DFT results

Fe4IrPdGe2 (P-4m2) by HISS -> computed band gap E_g 0.00 eV
trigonal ZrSnSe2Te2 (P-3m1) by LDA (VWN) -> average DOS within approximately ±0.2 eV of the Fermi level 0.318 states/eV per atom
tetragonal Pt2CuAl (P4/mmm) by TM -> average DOS within approximately ±0.2 eV of the Fermi level 0.187 states/eV per atom, Fermi-surface average of v_F 6.090 10⁵ m/s
trigonal Bi2S3 (P31c) by r2SCAN meta-GGA -> average volume per atom 26.8 A^3/atom [observed: Bi2S3 (Pnma): volume 25.35 Å³/atom (diffraction)]
tetragonal Hf4Ru3Zn (P4/mmm), at 6 GPa by r2SCAN meta-GGA -> computed band gap E_g 0.00 eV
tetragonal CaRuFeP2 (I-4m2) by PET-OMat-S (machine-learned potential) -> ΔE_f -0.85 eV per atom
monoclinic Sr2Bi2O7 (C2/m) by WC -> computed band gap E_g 0.99 eV
orthorhombic CH4N2Se (Pmc21), at 2 GPa by DD-r²SCANH -> computed band gap E_g 5.06 eV
hexagonal Hf2AlO (P63/mmc) by DFT (PBEsol) -> elastic stiffness c33 236.4 GPa, elastic stiffness c44 103.5 GPa, polycrystalline Poisson's ratio ν (Hill average) 0.265, speed of sound (longitudinal, polycrystalline) 5.045 km/s, v_t (polycrystal) 2.853 km/s, Debye temperature Θ_D from the average sound velocity 381.6 K
Ga2As2Se3Te3 (P2/m) by DFT-LDA -> average volume per atom 23.8 A^3/atom
CoNi4Ag3 (P4mm) by v2-sregTM -> magnetization M 0.51 μ_B/atom
cubic Cs2KCoC6N6 (Fm-3m) by WC (remark: doubtful) -> m_e* 5.63 m0
tetragonal Sr3Al2O6 (I4/mmm), +1.2% biaxial strain in the (100) plane by r2SCAN meta-GGA -> computed direct band gap 2.650 eV [observed: unstrained Sr3Al2O6 (Pa-3): band gap 6.3 eV]
GaSCl (Amm2) by HSE06+D3 -> computed direct band gap 4.287 eV
orthorhombic PbCd4Te5 (Imm2) by HSE06 hybrid DFT -> computed band gap E_g 1.81 eV
hexagonal CoNiPd2 (P-6m2) by AM05 -> average DOS within approximately ±0.2 eV of the Fermi level 1.463 states/eV per atom, spin polarisation in the vicinity of the Fermi level -78.38 %, maximum atom-resolved spin moment 1.940 Bohr magnetons